Calculated properties

r2SCAN predicts that Ca2Ir2Si (space group Immm) has a volume of 19.8 Å³/atom. Experimentally, Ca2Ir2Si (C2/c) has a volume of 20.21 Å³/atom (diffraction).